DFT results

Co₂Al₃ (space group I4/mmm), at 3 GPa; BLYP; net magnetic moment: 0.19 μB per atom
GdY₃Sc₄O₁₂ (space group Pm); r2SCAN; net magnetic moment: 0.35 μB per atom
ZrNiAl-type GdPdAl; MVS; net magnetic moment: 2.47 μB per atom
Fe₂AlB₂ (space group Cmmm), +3.6% strain applied along the [100] axis; SCAN; net magnetic moment: 0.59 μB per atom [experiment: unstrained Fe2AlB2 (orthorhombic Fe2AlB2 type, Cmmm): saturation moment per atom 0.5 μB (powder, SQUID magnetometry)]
Rb₂MnCl₆ (space group Fm3̄m), magnetic configuration: parallel; r2SCAN; net magnetic moment: 0.33 μB per atom
FePd₂Au (space group P4/mmm), magnetic configuration: parallel; AM05; net magnetic moment: 0.90 μB per atom
IrCo2Pd2 (space group P4/n); BEEF-vdW; net magnetic moment: 0.96 μB per atom
Co₂CuIn (space group P4/mmm); MGGAC; net magnetic moment: 0.85 μB per atom
Eu₂Ag₁₁Cu (space group Pmc2₁); PBE+U; net magnetic moment: 0.00 μB per atom
MnIr₂Al₃ (space group P4/mmm), biaxial ε∥ = -3.6%, (110) plane; PBEsol+SOC; net magnetic moment: 0.24 μB per atom
FePt (space group Pmma); PBEsol; net magnetic moment: 0.00 μB per atom [experiment: FePt (L1_0, P4/mmm): saturation moment per atom 1.7 μB (approximate value, magnetometry)]
VIrCoSn (space group F-43m), on the lattice of MnIrCoSn; r2SCAN; net magnetic moment: 0.75 μB per atom